ordered Sn0.375Ge0.625 (space group Pmc21) / GGA-PBEsol / lattice constant a 4.247 Å / lattice constant b 7.364 Å / lattice constant c 13.88 Å
WSnSe4 (space group P-6m2), tantalum substituting for tungsten, 1-in-4 replacement / rev-vdW-DF2 / lattice constant a 3.549 Å / lattice constant c 12.67 Å / mean distance from the doped site to its 6 nearest neighbours 2.629 Å / change in volume per atom -0.249 %
(110)-oriented HP3-silicon disulfide surface, 14.0 Å thick film / HSE06@PBE / theoretical smallest direct gap 3.634 eV
ordered GaTe0.125Se0.375S0.5, 2D sheet / MS2 (remark: doubtful) / ionization potential 6.0 eV
CdCl2, neutral Cl vacancy in a sheet, 36-atom cell / WC (remark: doubtful: a missing or small moment may come from starting with too little spin, or none) / net spin moment of the cell 0.000 μB / largest spin moment on one atom 0.000 μB
TaNbC2 (space group P-3m1), (10-10) surface, 13.5 Å film / SevenNet-0 (machine-learned potential) / surface energy 2.1 J/m2
(001)-oriented ordered Zr0.5Ti0.5O2 surface (space group P2/c), 10.2 Å thick film / r²SCAN / surface energy 1.2 J/m2
(001)-oriented rhodium dioxide surface (space group P42/mnm), 6.2 Å thick film / GGA-PBEsol (remark: doubtful: it includes the strain energy of another functional's geometry) / surface energy 2.0 J/m2
zinc-blende CdS (space group F-43m), (110) surface, 16.8 Å film / PW91 / electron affinity 4.7 eV [measured: CdS (P63mc): electron affinity = 4.8 eV (single crystal, photoemission)]
VSi2, (001) film, about 10 Å thick, with Hf for the outermost V / DFT-LDA / density of states within about 0.2 eV of the Fermi level 0.609 states/eV per atom
MnZnTe2, film, in (10-10) orientation,, about 11 Å thick, with sulfur in place of the outermost tellurium / GGA-PBE / work function 5.2 eV
NiCuAl2 (space group P4/mmm), Ag substituting for Cu, 25% Ag / r²SCAN / density of states within about 0.4 eV of the Fermi level 0.233 states/eV per atom
Cu3TeS3Cl (space group R3m), +0.8% biaxial strain in the (0001) plane / r2SCAN+rVV10 / theoretical widest gap near the Fermi level 0.819 eV / theoretical gap between filled and empty levels 0.819 eV
ordered Mg2Si0.5Ge0.5 (space group P4/mmm), neutral missing germanium atom, 24-atom supercell / GGA-PBE / mean outward shift of the defect site's first shell of neighbours -0.046 Å / largest shift of a host atom 0.046 Å
Na2Au (space group I4/mcm), silver substituting for sodium, 1-in-16 replacement / GGA-PBE / density of states within about 0.4 eV of the Fermi level 0.285 states/eV per atom
PbCdHgSn2S5 (space group I4mm) / PET-OMat-S (machine-learned potential) (remark: doubtful: the cell and its end members may not have kept one structure) / energy of mixing from PbCd2Sn2S5 and PbHg2Sn2S5 in the I4/mmm structure -3.499 meV/atom
AuGaTe2 (space group R3m) / GGA-PBEsol / density of states within about 0.2 eV of the Fermi level 0.266 states/eV per atom / mean Fermi velocity 4.420 10⁵ m/s
(100)-oriented Au5CuSn6 surface (space group C2/m), 6.6 Å thick film / GGA-PBEsol (remark: doubtful) / density of states within about 0.2 eV of the Fermi level 0.336 states/eV per atom
(100)-oriented HfNi2Si2 surface (space group I4/mmm), 5.6 Å thick film / GGA-PBE (remark: doubtful: it includes the strain energy of another functional's geometry) / surface energy 2.2 J/m2
1T'-molybdenum ditelluride / DFT-LDA / density of states within about 0.4 eV of the Fermi level 0.358 states/eV per atom
Ca2Ir3O8 (space group R-3m) / optB86b-vdW (remark: doubtful: the average over energy may be far from the value at the Fermi level itself, and can even change the other way) / density of states within about 0.4 eV of the Fermi level 0.496 states/eV per atom
ordered In0.5Ga0.5Se (space group P-3m1), 2D sheet, 1L nanosheet / r2SCAN+D4 (remark: doubtful) / electron affinity 4.3 eV
ordered Cd0.5Zn0.5Te (space group P3m1) / GGA-PBEsol / volume 31 Å³/atom
Ga15Ge2As10Sb3 (space group Cm), closely spaced dopants / DFT-LDA / lattice constant a 7.017 Å / lattice constant b 12.17 Å / lattice constant c 16.54 Å / shortest distance between the two Ge atoms 3.896 Å
LaSi2NbO8 (space group I-4m2), (100) surface, 6.9 Å film / GGA-PBE (remark: doubtful: it includes the strain energy of another functional's geometry) / surface energy 0.3 J/m2
Ba2TeSe (space group P4/mmm) / MACE-MPA-0+D3(BJ) (machine-learned potential) / highest zone-centre vibration of the computed cell 120.3 cm⁻¹ / energy of mixing from BaTe and BaSe in the Fm-3m structure 36.93 meV/atom
SnGe3S6Se2 (space group R-3m) / GGA-PBE / formation energy -0.3 eV/atom
(010)-oriented Ga3P2As surface (space group Imm2), 11.8 Å thick film / SCAN / ionization potential 5.4 eV
NbMo3N4 (space group P-6m2), tungsten substituting for niobium, 1-in-4 replacement / LAK (remark: doubtful: the cells may differ in a second way, such as a distortion that only some of them made, so their differences needn't come from the stated change) / density of states within about 0.4 eV of the Fermi level 0.334 states/eV per atom
PtFeCo3Ni3 (space group C2/m) / PET-OMat-S (machine-learned potential) / shear modulus (Hill average) 92.65 GPa / Young's modulus (Hill average) 241.2 GPa / highest zone-centre vibration of the computed cell 277.4 cm⁻¹ / energy of mixing from PtFeNi6 and PtFeCo6 in the Fm-3m structure -2.493 meV/atom
(001)-oriented ordered Hf0.5Ti0.5O2 surface (space group P2/c), 10.1 Å thick film / GGA-PBE / ionization potential 6.0 eV
Zn6S5Se (space group P3m1), aluminum substituting for zinc (site 2 of 6), 1-in-18 replacement / GGA-PBE / lattice constant a 3.898 Å / lattice constant c 19.11 Å / mean distance from the doped site to its 4 nearest neighbours 2.315 Å / change in volume per atom 1.512 %